Simulation summary

[rVV10] ordered TiW0.5Mo0.5Se4 (space group Imm2, #44), point defect Cl(Se) (site 3 of 4), 1/16 substitution: density of states within about 0.4 eV of the Fermi energy = 0.396 states/eV per atom
[DFT (r2SCAN)] Fe4Ni5(010) surface (space group Immm, #71), 8.8 Å slab: density of states within about 0.2 eV of the Fermi energy = 0.749 states/eV per atom, spin polarization around the Fermi energy = -58.13 %, maximum spin magnetic moment on a single atom = 3.169 Bohr magnetons
[DFT (r2SCAN)] Mg3La, (0001) film, about 8 Å thick, with Sc for the outermost La (remark: doubtful): density of states within about 0.2 eV of the Fermi energy = 0.947 states/eV per atom
[r²SCAN+rVV10] Co4AgAl5(110) surface (space group P4/mmm, #123), 6.0 Å slab: density of states within about 0.2 eV of the Fermi energy = 0.705 states/eV per atom
[DFT (r2SCAN)] inverse Heusler Fe2CoAl: net magnetic moment μ = 1.53 μ_B/atom
[DD-PBE0] tungstia (WO3) (space group P-421m, #113), point defect Ru(W), 1/8 substitution: computed gap between the highest occupied and lowest unoccupied levels = 1.145 eV, total magnetization of the cell = 2 Bohr magnetons, maximum spin magnetic moment on a single atom = 0.903 Bohr magnetons
[hybrid DFT (HSE06)] MgIn4Ga4(001) surface (space group I4/mmm, #139), 4.7 Å slab (remark: doubtful: it includes the strain energy of another functional's geometry): E_surf = 0.46 J m⁻²
[HISS] Ta2VFe(110) surface (space group Fm-3m, #225), 6.5 Å slab (remark: doubtful: it includes the strain energy of another functional's geometry): E_surf = 3.03 J m⁻²
[rMS-RPBEl] MoIr3 (space group P63/mmc), Sr substituting for Mo, 1 in 6: density of states within about 0.4 eV of the Fermi energy = 0.523 states/eV per atom
[DFT (r2SCAN)] Ag2GaAl6 (space group C2/m, #12), point defect Ne(i) (q = 0), vs. pure elements, 27 atoms/cell (remark: doubtful: the cell, or its vacuum, may be too small for this result): ΔEf = 3.49 eV
[DFT (r2SCAN)] Rb2LiAsO4 (space group P21, #4), point defect Sr(Rb) (7-fold site), 1/8 substitution (remark: doubtful: two programs disagree under PBEsol): substitution energy = -0.11 eV
[hybrid DFT (HSE06)] MgCN2 (space group R-3m): computed largest gap near EF = 5.152 eV, computed gap between the highest occupied and lowest unoccupied levels = 5.152 eV
[DFT (r2SCAN)] La2Cu2O5 (space group Pbam), (100) surface, 8.1 Å film: E_surf = 1.65 J m⁻²
[DFT (PBEsol)] In2Al5P2As5 (space group R3m, #160): computed largest gap near EF = 0.765 eV, computed gap between the highest occupied and lowest unoccupied levels = 0.765 eV
[rVV10] ZrSnS3Se (space group P1), W substituting for Sn (5-fold site), 1 in 4: density of states within about 0.4 eV of the Fermi energy = 0.167 states/eV per atom
[hybrid DFT (HSE06)] La2Ni3Si2, (001) film, about 12 Å thick (on the ordered crystal's own axes): density of states within about 0.2 eV of the Fermi energy = 0.469 states/eV per atom
[BLYP] zinc blende magnesium telluride, point defect As(Te), 1/16 substitution: computed largest gap near EF = 2.402 eV, computed gap between the highest occupied and lowest unoccupied levels = 0.000 eV; vs experimental value: undoped MgTe (F-43m): band gap = 3.5 eV (quoted in the Experimental column of Table 1)
[PET-OMAD-S (machine-learned potential)] Ag3GaAl2(010) surface (space group Pmmn, #59), 4.4 Å slab: E_surf = 1.19 J m⁻²
[DFT (r2SCAN)] barium metasilicate (BaSiO3) (space group P212121, #19), point defect Lu(Ba), 12.5% Lu substitution: avg. dopant–NN distance (7 neighbors) = 2.437 Å, relative change in volume per atom = -1.083 %
[DFT (r2SCAN)] Pd5AuAl6 (space group P2/m, #10): length of lattice vector a = 4.363 Å, b-axis lattice constant = 6.082 Å, c-axis length = 6.884 Å
[BEEF-vdW] LuBi2O4At (space group P4/mmm, #123), point defect Pb(Bi), 1/8 substitution (remark: doubtful: it includes the strain energy of another functional's geometry): substitution energy = 0.42 eV
[DFT (PBEsol)] Co2Ge3(010) surface (space group C2/c, #15), 9.9 Å slab: E_surf = 1.17 J m⁻²
[DFT (PBEsol)] InAuCuBi (space group P3m1): min. optical phonon freq. at Γ (imag. as negative) = 78.86 cm-1
[DFT (r2SCAN)] BaAg5Zn2(010) surface (space group Immm, #71), 11.4 Å slab (remark: doubtful): density of states within about 0.2 eV of the Fermi energy = 0.359 states/eV per atom
[optB88-vdW] TaNb2C3(100) surface (space group P4/nmm, #129), 7.9 Å slab: work function Φ = 4.16 eV
[WC] Co3N (space group P6322), H substituting for N, 1 in 6: density of states within about 0.4 eV of the Fermi energy = 1.196 states/eV per atom, spin polarization around the Fermi energy = -47.08 %, total magnetization of the cell = 17.73 Bohr magnetons, maximum spin magnetic moment on a single atom = 1.347 Bohr magnetons
[BEEF-vdW] HfAu5Zn4 (space group P4/mmm), Ga substituting for Zn (site 1 of 2), 1 in 16 (remark: doubtful: it includes the strain energy of another functional's geometry): substitution energy = 0.20 eV
[DFT (PBEsol)] Cr2Pt6B(111) surface (space group Fm-3m, #225), 9.2 Å slab: net magnetic moment μ = 0.72 μ_B/atom
[HISS] InZnVF6 (space group P312), (11-20) surface, 10.7 Å film: maximum spin magnetic moment on a single atom = 1.650 Bohr magnetons
[hybrid DFT (HSE06)] TaAgS2(10-10) surface (space group P63/mmc, #194), 8.5 Å slab (remark: doubtful: it includes the strain energy of another functional's geometry): E_surf = 1.07 J m⁻²
[MACE-MPA-0 (machine-learned potential)] Zr2Ti3Si4(010) surface (space group P21/c, #14), 6.8 Å slab: E_surf = 2.27 J m⁻²
[r²SCAN+D3(BJ)] ordered Zr0.25Ti0.75Te2 (space group R-3m, #166): mean atomic volume = 29.0 A^3/atom